Computed values

Calculations on a 2D form of vanadyl arsenate (VAsO5) (P-1) (N = 2 layers) with PBE+D3(BJ) yield an E_vac − E_CBM of 7.18 eV.
Calculations on a 2D form of GeSb2Se2Te2 (R3m) (1-layer) with r²SCAN+rVV10 yield a theoretical lowest direct band-gap energy E_dir of 0.889 eV.
Calculations on Ba substituting for Sr (next to 5 P and 1 Sn) in Sr4Sn2BiSbP4 (Fmm2) (1 in 8) with r2SCAN yield an average DOS within approximately ±0.4 eV of the Fermi level of 0.273 states/eV per atom.
Calculations on Cu4Pt (Immm) with MACE-MPA-0 (machine-learned potential) (remark: without LO-TO splitting) yield a maximum zone-center phonon frequency (no LO-TO splitting) of 218 cm-1.
With PBE, we obtain for the (10-11) surface of Mo2N (R-3m) (4.9 Å film) an E_vac − EF of 4.11 eV. Experiment gives Mo2N (phase not stated) a work function of 5.33 eV.
Calculations on Hf3Nb2Al3 (P63/mcm) with PBEsol yield an average DOS within approximately ±0.4 eV of the Fermi level of 0.716 states/eV per atom.
With rev-vdW-DF2, we obtain for a 2D form of 3R-tungsten disulfide (R3m) (N = 3 layers) (remark: doubtful) an IP of 5.34 eV. In the lab, WS2 (R3m) shows an ionisation energy of 5.74 eV (film, 1 layer).
Calculations on AlInGa2P4 (I-42m) with GW (G₀W₀@PBE) yield a theoretical Eg of 2.10 eV.
With PBE, we obtain for MoO9Te2 (Cmmm) a density ρ of 4.927 g/cc, a mean distance to the closest neighbouring atom of 1.905 Å, an a-axis lattice constant of 5.399 Å, a lattice constant b of 16.19 Å, a lattice parameter c of 3.818 Å and a mean Te–neighbor distance (6 nearest neighbors) of 1.913 Å.
With MACE-MPA-0 (machine-learned potential), we obtain for AsSSe2Tl3 (Cm) a V/N of 31.2 Å³/atom.
With r2SCAN, we obtain for the (110) surface of β-Mn2V2O7 (C2/m) (10.2 Å film) a magnetization M of 0.91 μ_B/atom.
Calculations on the (100) surface of Ti2GeSi3 (C2) (8.4 Å film) with PBEsol yield an E_vac − EF of 4.27 eV.